formula, symmetry, system, lab value, functional, result
monoclinic Li5FeGe2O8, "C2, monoclinic", -, -, PBE+U, volume per atom 11.6 Å³/atom
tetragonal Ti2CTe2, "I4/mmm, tetragonal", with the lattice vectors of Hf2CTe2, -, GGA-PBE, magnetization M 0.04 μB/atom
LuGa3Te4, I422, -, -, GGA-PBE, average DOS within approximately ±0.2 eV of the Fermi level 0.354 states/eV per atom
B2 RuAl, -, -, "Poisson's ratio 0.28 (polycrystal, experimental column of Table 8)", LDA, "VRH Poisson's ratio 0.280; speed of sound (longitudinal, polycrystalline) 6.908 km/s; polycrystalline transverse sound velocity 3.821 km/s; Debye temperature (elastic) 539.8 K"